First-principles data

## InAl3O6 (space group R32), R3 atomic arrangement with 38% mixed pairs
GGA-PBE results
average electron effective mass: 0.35 m₀

## MoO2, 2D sheet, in-plane εxx = εyy = +4%
GGA-PBEsol results
mean nearest-neighbour (NN) spacing: 2.058 Å
thickness t measured between outermost atomic centres: 2.382 Å
minimum distance from O to its nearest neighbors: 2.058 Å
longest O bond length in the first coordination shell: 2.058 Å

## Hf2TiVO8 (space group Cm), biaxially strained by +1% in the (100) plane
SevenNet-0 (machine-learned potential) results
V/N: 13.5 Å^3/atom

## Mo2S2SeTe, 2D sheet
r²SCAN results
remark: doubtful
conduction band minimum below the vacuum level: 3.57 eV

## In3Ga5Sb8 (space group Pm)
PET-OMAD-S (machine-learned potential) results
remark: without LO-TO splitting
highest phonon wavenumber at q = 0 (without LO–TO splitting): 209 cm-1

## KLaTe2 (space group R-3m)
GGA-PBEsol results
computed minimum vertical band gap: 2.029 eV

## Cs2MnNiI6 (space group P-3m1), uniaxial strain ∥ [1-100]: -3.6%, transverse dimensions constant
GGA-PBE results
total magnetic moment per atom: 0.30 μ_B/atom

## VMo2NbO8 (space group Pmmm), under 6 GPa
GGA-PBEsol results
remark: doubtful
density of states within about 0.4 eV of the Fermi energy: 0.544 states/eV per atom

## LaScAl2O6 (space group P2_1/c)
GGA-PBE results
remark: doubtful
average electron effective mass: 1.79 m₀

## InBNP (space group R3m)
PET-MAD-S 1.6 (machine-learned potential) results
C44: 29.58 GPa

## Y2GaAl3N6 (space group P3m1)
PET-OMAD-S+D3(BJ) (machine-learned potential) results
bulk modulus B0: 210 GPa

## GeAs2STe3 (space group R3m)
LDA results
VRH shear modulus G: 28.18 GPa
aggregate Young's modulus Y (VRH): 70.69 GPa
C11: 106.4 GPa
C12: 34.44 GPa
C13: 31.01 GPa
C33: 52.62 GPa

## TiSiO4 (space group P2)
r²SCAN results
minimum distance from Ti to its nearest neighbors: 1.804 Å
longest Ti bond length in the first coordination shell: 1.818 Å

## BiPb2TaO6 (space group Pmm2)
r²SCAN results
average electron effective mass: 0.57 m₀

## β-NaFeO2-type MgSiN2, +1% [100] uniaxial strain
GGA-PBEsol results
computed band gap: 3.93 eV
experimental value: unstrained MgSiN2 (Pna21): band gap 5.6 eV (X-ray emission and absorption)

## matlockite-type SrFCl (space group P4/nmm)
GGA-PBE results
V/N: 20.4 Å^3/atom
experimental value: volume 19.74 Å³/atom (diffraction)

## L12 VPt3, cell parameters taken from FePt3
r²SCAN results
total magnetic moment per atom: 0.35 μ_B/atom
experimental value: unstrained VPt3 (Cu3Au type, Pm-3m): saturation moment per atom 0.0253 μB (atomically ordered)

## CdZn4Te5 (space group I-4m2), +1.5% biaxial strain in the (001) plane
LDA results
strain energy: 2.324 meV/atom
average in-plane stress (tensile positive): 0.841 GPa

## W4S5Se3 (space group Cm), -0.5% [001] uniaxial strain
PBE+D3(BJ) results
longest W bond length in the first coordination shell: 2.530 Å
average transverse strain: 0.084 %

## Mo6SnS8 Chevrel phase
SevenNet-0 (machine-learned potential) results
V/N: 19.0 Å^3/atom
experimental value: volume 18.54 Å³/atom (diffraction)

## MoSnTe4 (space group P3m1)
rev-vdW-DF2 results
V/N: 29.7 Å^3/atom

## L12 PtNi3 (space group Pm-3m), cell parameters taken from MnNi3
GGA-PBE results
bulk modulus B0: 291 GPa

## tetragonal BaTiO3 (space group P4mm), -0.5% biaxial strain in the (100) plane
GGA-PBEsol results
strain energy: 0.506 meV/atom
average in-plane stress (tensile positive): -1.278 GPa

## Sn2Si3O10 (space group C2)
MACE-MPA-0 (machine-learned potential) results
V/N: 26.5 Å^3/atom